{"formula": "zinc-blende ZnSe", "sg": "F-43m", "xc": "DFT-PBE", "volume [Å³/atom]": 23.6, "measured": "volume 22.76 Å³/atom (diffraction)"}
{"formula": "CrB-type nickel monoboride", "case": "ε_biax = -0.8% in the (100) plane", "xc": "DFT-PBEsol", "lattice constant a [Å]": 2.923, "lattice constant b [Å]": 7.244, "lattice constant c [Å]": 2.944, "density [g/cm³]": 7.407, "mean distance to the nearest neighbour [Å]": 1.919, "shortest distance from B to its first shell of neighbours [Å]": 1.775, "measured": "NiB (Cmcm): a = 2.925, b = 7.396, c = 2.966 Å (diffraction, on the paper's own axes); unstrained NiB (orthorhombic, Cmcm): density 7.17 g/cm³ (theoretical density from lattice)"}
{"formula": "delta-titanium dihydride", "xc": "DFT-PBE", "volume [Å³/atom]": 7.2, "measured": "volume 7.42 Å³/atom (diffraction)"}
{"formula": "HfZrCSi", "sg": "P4/mmm", "xc": "MACE-MPA-0 (machine-learned potential)", "remark": "without LO-TO splitting", "highest zone-center phonon frequency [cm-1]": 413}
{"formula": "alpha-zirconium", "xc": "DFT-PBEsol", "lattice constant a [Å]": 3.185, "lattice constant c [Å]": 5.119, "density [g/cm³]": 6.736, "mean distance to the nearest neighbour [Å]": 3.152, "shortest distance from Zr to its first shell of neighbours [Å]": 3.152, "longest distance from Zr to its first shell of neighbours [Å]": 3.185, "measured": "a = 3.23, c = 5.14 Å (hcp, 298 K), density 6.506 g/cm³ (hexagonal, 293 K)"}
{"formula": "frankdicksonite (barium fluoride)", "xc": "WC", "volume [Å³/atom]": 19.3, "measured": "volume 19.86 Å³/atom (diffraction)"}
{"formula": "Ti2ZrC3", "sg": "I4/mmm", "xc": "DFT-r2SCAN", "remark": "doubtful", "Drude plasma energy (in the basal plane) [eV]": 2.808}
{"formula": "LaAl2Ga2", "sg": "P-3m1", "xc": "DFT-PBEsol", "volume [Å³/atom]": 22.3}